Computed values

tetragonal Ta5WTe2 (space group P4mm, tetragonal) | r2SCAN+rVV10 | density ρ: 13.75 g/cc | energy relative to competing phases: 40 meV atom⁻¹ | cohesive energy (E_coh): 7.07 eV per atom | DOS at E_F: 0.51 per eV per atom
rhombohedral Mg2Mn2AsBr5 (space group R-3m, rhombohedral) | r2SCAN+U+rVV10 | E_form: -1.27 eV per atom
rhombohedral LiOsO3 (space group R-3c, rhombohedral) | r2SCAN meta-GGA | density ρ: 8.25 g/cc | energy relative to competing phases: 7 meV atom⁻¹ | cohesive energy (E_coh): 5.15 eV per atom
alpha-B2O3 (space group P3121, trigonal) | HSE06 hybrid DFT | computed E_gap: 8.46 eV; vs lab value: band gap = 9.0 eV (α, hexagonal)
Ba13Ir2Zn4 (space group Immm) | r2SCAN meta-GGA | mean atomic volume: 46.4 Å³/atom
ThTi2O6 (space group C2/m) | r2SCAN+rVV10 | computed E_gap: 3.44 eV
CuMn12Cl26 (space group P-1) | r2SCAN+U | density ρ: 3.04 g/cc | energy relative to competing phases: 19 meV atom⁻¹
hexagonal Ti3Re3BeSi2 (space group P-62m, hexagonal) | GGA-PBE | magnetic moment per atom: 0.00 μB per atom
RbAlSiO4 (space group P63) | GGA-PBE | mean atomic volume: 15.7 Å³/atom
LuPt2Cu (space group Fm-3m) | GGA-PBE | magnetic moment per atom: 0.00 μB per atom
tetragonal CsTiF4 (space group P4/nmm, tetragonal) | r2SCAN meta-GGA | mean atomic volume: 17.1 Å³/atom; vs lab value: volume = 16.91 Å³/atom (diffraction)
tetragonal spinel Cu2GeO4 | r2SCAN meta-GGA | density ρ: 5.79 g/cc | energy relative to competing phases: 35 meV atom⁻¹ | cohesive energy (E_coh): 4.47 eV per atom
orthorhombic TlAgHgTeSe (space group Cmc21, orthorhombic) | r2SCAN+rVV10 | mean atomic volume: 29.3 Å³/atom
cubic SmRu7 (space group Fm-3m, cubic) | GGA-PBE | E_form: 0.29 eV per atom
YCuW2O8 (space group P-1) | HSE06 hybrid DFT | computed E_gap: 2.58 eV
monoclinic Ba2H2B2O5(OH)2 (space group C2, monoclinic) | r2SCAN+rVV10 | density ρ: 4.52 g/cc | energy relative to competing phases: 97 meV atom⁻¹ | cohesive energy (E_coh): 5.27 eV per atom
orthorhombic TlCdI3 (space group Pnma, orthorhombic) | r2SCAN meta-GGA | bulk modulus B: 16 GPa
rhombohedral UWO6 (space group R-3, rhombohedral) | r2SCAN meta-GGA | density ρ: 7.24 g/cc | cohesive energy (E_coh): 6.53 eV per atom
CsAg3O4 (space group P4/mmm) | r2SCAN meta-GGA | mean atomic volume: 20.0 Å³/atom
orthorhombic Ca2TlN (space group Cmcm, orthorhombic) | r2SCAN+rVV10 | magnetic moment per atom: 0.00 μB per atom
rhombohedral Y2VReN6 (space group R3, rhombohedral) | r2SCAN meta-GGA | E_form: -1.06 eV per atom
cubic Cs2TaCl6 (space group Fm-3m, cubic) | r2SCAN+rVV10 | computed E_gap: 0.38 eV
CaCuBi (space group P63mc) | r2SCAN+rVV10 | density ρ: 7.21 g/cc | energy relative to competing phases: 52 meV atom⁻¹ | cohesive energy (E_coh): 3.54 eV per atom | DOS at E_F: 0.02 per eV per atom
CdCrF6 (space group R-3) | r2SCAN meta-GGA | shear elastic modulus: 17 GPa | Young's modulus: 42 GPa